DFT results

formula  symmetry  measured  functional  remark  result
ordered In0.8Al0.2Sb  Imm2, #44  -  PET-OMAD-S (machine-learned potential)  -  Voigt–Reuss–Hill shear modulus 20.85 GPa; Young's modulus (Voigt–Reuss–Hill average) 53.53 GPa; Poisson's ratio (Voigt–Reuss–Hill average) 0.283; estimated Vickers hardness (empirical correlation) 3.149 GPa; polycrystalline longitudinal sound velocity 3.559 km/s; isotropic aggregate VS 1.957 km/s
GaMoO4  I41md, #109  -  PET-OMat-S (machine-learned potential)  -  Voigt–Reuss–Hill shear modulus 90.79 GPa; Young's modulus (Voigt–Reuss–Hill average) 236.2 GPa; C11 371.7 GPa; C12 51.67 GPa; C13 146.6 GPa; C33 356.8 GPa
Ru2Mo2V3TiN4  C2, #5  -  PET-MAD-S 1.6 (machine-learned potential)  -  Voigt–Reuss–Hill shear modulus 106.5 GPa; Young's modulus (Voigt–Reuss–Hill average) 277.9 GPa; maximum zone-centre phonon frequency ω_max of the modelled cell 724.8 cm⁻¹; ΔE_mix vs. Imm2 Ti2MoRuN2 and Imm2 V2MoRuN2 2.400 meV atom⁻¹; Poisson's ratio (Voigt–Reuss–Hill average) 0.304; polycrystalline longitudinal sound velocity 6.852 km/s
Ge  Cmcm, #63  Ge (Fd-3m): shear modulus = 56.4 GPa (treated as isotropic solid), Young's modulus = 130 GPa, Knoop hardness = 7.65 GPa, longitudinal speed of sound = 5.18 km/s (293 K), transverse speed of sound = 3.18 km/s (298 K, quasi-isotropic); Ge (phase not stated): Poisson's ratio = 0.279 (73 to 420 K)  PBEsol  -  Voigt–Reuss–Hill shear modulus 37.78 GPa; Young's modulus (Voigt–Reuss–Hill average) 93.43 GPa; Poisson's ratio (Voigt–Reuss–Hill average) 0.236; estimated Vickers hardness (empirical correlation) 5.705 GPa; polycrystalline longitudinal sound velocity 4.722 km/s; isotropic aggregate VS 2.774 km/s
Ti3ZnAl2  Cmmm  -  PET-OMAD-S (machine-learned potential)  -  Voigt–Reuss–Hill shear modulus 50.85 GPa; Young's modulus (Voigt–Reuss–Hill average) 131.9 GPa; Poisson's ratio (Voigt–Reuss–Hill average) 0.297; polycrystalline longitudinal sound velocity 6.108 km/s; isotropic aggregate VS 3.285 km/s; Debye temperature derived from elastic moduli 438.5 K
Mg2CaPAs  P3m1, #156  -  vdW-DF3-opt1  -  Voigt–Reuss–Hill shear modulus 41.39 GPa; Young's modulus (Voigt–Reuss–Hill average) 100.1 GPa; C11 115.7 GPa; C12 37.95 GPa; C13 29.02 GPa
ScAgPdIn  F-43m  -  MACE-MPA-0 (machine-learned potential)  -  Voigt–Reuss–Hill shear modulus 27.28 GPa; Young's modulus (Voigt–Reuss–Hill average) 74.34 GPa; C11 148.4 GPa; C12 37.86 GPa; C13 84.32 GPa; C33 102.2 GPa
AuPtRhSc  Pmmm, #47  -  PET-MAD-S 1.6 (machine-learned potential)  -  Voigt–Reuss–Hill shear modulus 77.31 GPa; Young's modulus (Voigt–Reuss–Hill average) 201.6 GPa; Poisson's ratio (Voigt–Reuss–Hill average) 0.304; polycrystalline longitudinal sound velocity 4.418 km/s; isotropic aggregate VS 2.346 km/s; Debye temperature derived from elastic moduli 310.0 K
V2TaZrGe2  P4mm, #99  -  PET-OMat-S (machine-learned potential)  -  Voigt–Reuss–Hill shear modulus 51.66 GPa; Young's modulus (Voigt–Reuss–Hill average) 140.3 GPa; C11 197.2 GPa; C12 191.6 GPa; C13 96.92 GPa; C33 317.4 GPa
CdK4P2  R-3m, #166  -  PBEsol  -  Voigt–Reuss–Hill shear modulus 8.75 GPa; Young's modulus (Voigt–Reuss–Hill average) 22.53 GPa; C11 31.47 GPa; C12 10.57 GPa; C13 8.36 GPa; C33 42.68 GPa
K2HfF4Cl2  C2/m  -  PBEsol  -  Voigt–Reuss–Hill shear modulus 10.28 GPa; Young's modulus (Voigt–Reuss–Hill average) 25.73 GPa; Poisson's ratio (Voigt–Reuss–Hill average) 0.251; polycrystalline longitudinal sound velocity 2.917 km/s; isotropic aggregate VS 1.682 km/s; Debye temperature derived from elastic moduli 203.2 K
CuIr2Hf3  P4/mmm, #123  -  SevenNet-l3i5 (machine-learned potential)  doubtful: it relaxed to a cell whose proportions differ from the given one's by over 8%  Voigt–Reuss–Hill shear modulus 29.99 GPa; Young's modulus (Voigt–Reuss–Hill average) 84.89 GPa; C11 183.6 GPa; C12 156.4 GPa; C13 154.5 GPa; C33 204.7 GPa
Ga3InP3Sb  R3m, #160  -  PET-OMAD-S (machine-learned potential)  -  Voigt–Reuss–Hill shear modulus 33.12 GPa; Young's modulus (Voigt–Reuss–Hill average) 84.99 GPa; C11 112.8 GPa; C12 42.18 GPa; C13 37.05 GPa; C33 130.3 GPa
Hg3ZnSSe2Te  Pmm2, #25  -  PET-OMAD-S (machine-learned potential)  -  Voigt–Reuss–Hill shear modulus 14.82 GPa; Young's modulus (Voigt–Reuss–Hill average) 40.49 GPa; maximum zone-centre phonon frequency ω_max of the modelled cell 250.9 cm⁻¹; ΔE_mix vs. Pmm2 Hg4SSe2Te and Pmm2 Zn4SSe2Te 5.384 meV atom⁻¹; Poisson's ratio (Voigt–Reuss–Hill average) 0.366; polycrystalline longitudinal sound velocity 3.061 km/s
Cu3Ni3Sn2  Fmmm  -  PET-OMat-S (machine-learned potential)  -  Voigt–Reuss–Hill shear modulus 46.11 GPa; Young's modulus (Voigt–Reuss–Hill average) 124.5 GPa; maximum zone-centre phonon frequency ω_max of the modelled cell 239.5 cm⁻¹; Poisson's ratio (Voigt–Reuss–Hill average) 0.349; polycrystalline longitudinal sound velocity 4.649 km/s; isotropic aggregate VS 2.236 km/s
CdPb6Se7  I4/mmm, #139  -  PET-OMAD-S (machine-learned potential)  -  Voigt–Reuss–Hill shear modulus 21.05 GPa; Young's modulus (Voigt–Reuss–Hill average) 55.05 GPa; C11 76.13 GPa; C12 52.73 GPa; C13 12.78 GPa; C33 120.8 GPa
AlInSbBi  Pmm2  -  PET-OMAD-S+D3(BJ) (machine-learned potential)  -  Voigt–Reuss–Hill shear modulus 20.39 GPa; Young's modulus (Voigt–Reuss–Hill average) 53.40 GPa; Poisson's ratio (Voigt–Reuss–Hill average) 0.309; polycrystalline longitudinal sound velocity 3.473 km/s; isotropic aggregate VS 1.824 km/s; Debye temperature derived from elastic moduli 191.3 K
Al2AgLiS4  I-42m, #121  -  PET-OMat-S (machine-learned potential)  -  Voigt–Reuss–Hill shear modulus 24.10 GPa; Young's modulus (Voigt–Reuss–Hill average) 63.22 GPa; C11 77.28 GPa; C12 53.13 GPa; C13 41.70 GPa; C33 77.42 GPa
ordered AlTe0.5Se0.5  C2, #5  -  SevenNet-l3i5 (machine-learned potential)  -  Voigt–Reuss–Hill shear modulus 32.54 GPa; Young's modulus (Voigt–Reuss–Hill average) 81.29 GPa; maximum zone-centre phonon frequency ω_max of the modelled cell 274.0 cm⁻¹; ΔE_mix vs. Fm-3m AlTe and Fm-3m AlSe 6.661 meV atom⁻¹; Poisson's ratio (Voigt–Reuss–Hill average) 0.249; polycrystalline longitudinal sound velocity 4.492 km/s
Zn2Si  Fm-3m  -  PET-OMAD-S (machine-learned potential)  -  Voigt–Reuss–Hill shear modulus 9.23 GPa; Young's modulus (Voigt–Reuss–Hill average) 26.72 GPa; C11 93.05 GPa; C12 82.07 GPa; C44 13.07 GPa; Poisson's ratio (Voigt–Reuss–Hill average) 0.448
Li2ThSr2S5  C2/m, #12  -  MACE-MPA-0 (machine-learned potential)  -  Voigt–Reuss–Hill shear modulus 24.61 GPa; Young's modulus (Voigt–Reuss–Hill average) 62.93 GPa; Poisson's ratio (Voigt–Reuss–Hill average) 0.279; polycrystalline longitudinal sound velocity 4.415 km/s; isotropic aggregate VS 2.446 km/s; Debye temperature derived from elastic moduli 283.3 K
RhZrMg  P4/nmm, #129  -  PET-OMat-S (machine-learned potential)  -  Voigt–Reuss–Hill shear modulus 50.47 GPa; Young's modulus (Voigt–Reuss–Hill average) 125.8 GPa; C11 153.3 GPa; C12 72.96 GPa; C13 56.55 GPa; C33 95.59 GPa
SnGaV4  P4/mmm, #123  -  SevenNet-l3i5 (machine-learned potential)  -  Voigt–Reuss–Hill shear modulus 50.34 GPa; Young's modulus (Voigt–Reuss–Hill average) 137.2 GPa; C11 221.2 GPa; C12 154.7 GPa; C13 123.5 GPa; C33 253.8 GPa
SnRb2Cl4Br2  I4/mmm, #139  -  PET-MAD-S 1.6+D3(BJ) (machine-learned potential)  -  Voigt–Reuss–Hill shear modulus 8.78 GPa; Young's modulus (Voigt–Reuss–Hill average) 22.39 GPa; C11 28.33 GPa; C12 6.48 GPa; C13 13.83 GPa; C33 24.97 GPa
InGa5PBi5  P3m1, #156  -  PET-MAD-S 1.6 (machine-learned potential)  -  Voigt–Reuss–Hill shear modulus 22.62 GPa; Young's modulus (Voigt–Reuss–Hill average) 57.83 GPa; C11 73.36 GPa; C12 30.28 GPa; C13 23.50 GPa; C33 90.12 GPa
ordered Ba0.5Sr0.5Au  P4/mmm, #123  -  PET-OMat-S (machine-learned potential)  -  Voigt–Reuss–Hill shear modulus 13.32 GPa; Young's modulus (Voigt–Reuss–Hill average) 35.29 GPa; C11 53.71 GPa; C12 22.88 GPa; C13 23.39 GPa; C33 54.43 GPa
Be4IrAl  F-43m  -  PET-OMAD-S (machine-learned potential)  -  Voigt–Reuss–Hill shear modulus 145.1 GPa; Young's modulus (Voigt–Reuss–Hill average) 337.1 GPa; C11 370.6 GPa; C12 63.95 GPa; C44 139.8 GPa; Poisson's ratio (Voigt–Reuss–Hill average) 0.162
Hg2I4BrCl  P1  -  PET-MAD-S 1.6+D3(BJ) (machine-learned potential)  -  Voigt–Reuss–Hill shear modulus 4.55 GPa; Young's modulus (Voigt–Reuss–Hill average) 11.84 GPa; maximum zone-centre phonon frequency ω_max of the modelled cell 308.1 cm⁻¹; ΔE_mix vs. P1 HgI2Cl and P1 HgI2Br 0.411 meV atom⁻¹; Poisson's ratio (Voigt–Reuss–Hill average) 0.301
AlCdCuS3  Cm, #8  -  MACE-MPA-0 (machine-learned potential)  -  Voigt–Reuss–Hill shear modulus 23.65 GPa; Young's modulus (Voigt–Reuss–Hill average) 63.08 GPa; Poisson's ratio (Voigt–Reuss–Hill average) 0.334; polycrystalline longitudinal sound velocity 4.912 km/s; isotropic aggregate VS 2.453 km/s; Debye temperature derived from elastic moduli 296.7 K
AgPd2Sc3  P4/mmm, #123  -  MACE-MPA-0 (machine-learned potential)  -  Voigt–Reuss–Hill shear modulus 30.37 GPa; Young's modulus (Voigt–Reuss–Hill average) 81.44 GPa; C11 114.9 GPa; C12 70.99 GPa; C13 70.01 GPa; C33 115.2 GPa
Rh2Zr2ZnMg  Imma, #74  -  MACE-MPA-0 (machine-learned potential)  -  Voigt–Reuss–Hill shear modulus 47.99 GPa; Young's modulus (Voigt–Reuss–Hill average) 124.6 GPa; maximum zone-centre phonon frequency ω_max of the modelled cell 294.1 cm⁻¹; ΔE_mix vs. P4/nmm MgZrRh and P4/nmm ZnZrRh -6.263 meV atom⁻¹; Poisson's ratio (Voigt–Reuss–Hill average) 0.299; polycrystalline longitudinal sound velocity 4.682 km/s
BiSb3S4Br4  P1, #1  -  HSE06+D3(BJ)  -  Voigt–Reuss–Hill shear modulus 16.11 GPa; Young's modulus (Voigt–Reuss–Hill average) 40.06 GPa; maximum zone-centre phonon frequency ω_max of the modelled cell 336.8 cm⁻¹; ΔE_mix vs. C2/m SbSBr and C2/m BiSBr -3.261 meV atom⁻¹; Poisson's ratio (Voigt–Reuss–Hill average) 0.243